FeBr3 [R-3, No. 148], under 1 GPa by rVV10 → magnetic moment per atom 0.00 μB/atom
Eu2PBr [R-3m, No. 166], ε_[11-20] = +2%, uniaxial by r2SCAN meta-GGA → magnetic moment per atom 3.49 μB/atom
VTiNbS6 [R3] by optB88-vdW → magnetic moment per atom 0.13 μB/atom
Na2InNiF8 [P2/m], on the lattice of Ag2InNiF8 by HSE06 hybrid DFT → magnetic moment per atom 0.08 μB/atom
MnCd3Te4 [R3m, No. 160], ferromagnetic configuration by DFT (PBEsol) → magnetic moment per atom 0.62 μB/atom
H4CoNBr3 [P6_3, No. 173] by DFT (PBEsol) → magnetic moment per atom 0.33 μB/atom
CoFeSi [P3m1, No. 156], +1% isotropic strain within the (11-20) plane by DFT (PBEsol) → magnetic moment per atom 0.95 μB/atom
OsNa2Cl6 [R-3, No. 148], -1% isotropic strain within the (0001) plane by HSE06 hybrid DFT → magnetic moment per atom 0.22 μB/atom
FeCuSr2O3Se [P4/nmm, No. 129], with the lattice vectors of Ca2CuFeO3Se by optPBE-vdW → magnetic moment per atom 0.51 μB/atom
Ir2FeCr [Pmmm, No. 47], +1% isotropic strain within the (001) plane by TM (remark: doubtful) → magnetic moment per atom 0.50 μB/atom
Sn2CuAu2Co [C2/m, No. 12] by SOGGA → magnetic moment per atom 0.00 μB/atom
HfCrF6 [I4/mmm, No. 139], under 6 GPa by HSE06 hybrid DFT → magnetic moment per atom 0.50 μB/atom
C8H28F6N2O4V2 [P-1, No. 2], under 2 GPa by DD-r2SCANH → magnetic moment per atom 0.04 μB/atom
C4H12Br4FeP [F-43m], +2% biaxial strain in the (001) plane, other dimensions held by r2SCAN+D3(BJ) → magnetic moment per atom 0.23 μB/atom
CoRb2F6 [Fm-3m, No. 225], ε_[001] = -2.4%, uniaxial by HSE06 hybrid DFT → magnetic moment per atom 0.11 μB/atom
MnRuLaSi2 [C2, No. 5] by DFT (PBEsol) → magnetic moment per atom 0.34 μB/atom
C20H16Br4FeS8Se8 [P-1, No. 2], ε_[010] = +1%, uniaxial by SOGGA → magnetic moment per atom 0.08 μB/atom
Ca3FeN3 [Cmcm] by SCAN+rVV10 → magnetic moment per atom 0.43 μB/atom
Mn5B2Si [I4/mcm, No. 140] by DFT (PBEsol) → magnetic moment per atom 0.81 μB/atom; vs measured: saturation moment per atom 0.7662 μB (polycrystal, 5 K, SQUID magnetometry)
InRhU [P-62m, No. 189], +1% isotropic strain within the (0001) plane by DFT (PBEsol) → magnetic moment per atom 0.60 μB/atom
GaRh2Mn [Fm-3m, No. 225] by DFT (PBEsol) → magnetic moment per atom 1.02 μB/atom
MnZnF4 [P21212] by HSE06 hybrid DFT → magnetic moment per atom 0.83 μB/atom
ZrRuCo4 [F-43m], -1% biaxial strain in the (001) plane by r2SCAN meta-GGA → magnetic moment per atom 1.23 μB/atom
HfTaMn2 [P4/mmm] by MGGAC → magnetic moment per atom 0.11 μB/atom
Ca2CrO3I [P4/nmm], on the lattice of Ca2CrO3Br by r2SCAN+rVV10 → magnetic moment per atom 0.43 μB/atom
Pd9Mn7 [I4/mmm, No. 139], under 6 GPa by r2SCAN meta-GGA (remark: not the ground state) → magnetic moment per atom 2.01 μB/atom
Pt7Mn [I4/mmm, No. 139], ε_[110] = +0.5%, uniaxial by r2SCAN meta-GGA → magnetic moment per atom 0.67 μB/atom
MgLa2MnO6 [R-3] by vdW-DF-cx → magnetic moment per atom 0.30 μB/atom
AlCo2Ti [P4/mmm, No. 123], with the lattice vectors of TiRu2Al by BLYP → magnetic moment per atom 0.27 μB/atom; vs measured: unstrained AlCo2Ti (L2_1, Fm-3m): saturation moment per atom 0.175 μB
Ba6Ni5O15 [R32] by DFT-LDA → magnetic moment per atom 0.08 μB/atom
FeMn3Hf2 [R-3m, No. 166] by r2SCAN meta-GGA → magnetic moment per atom 0.85 μB/atom
Cr2MnGeS6 [R3, No. 146], R3 ordering, 38% unlike pairs by HSE06 hybrid DFT → magnetic moment per atom 1.10 μB/atom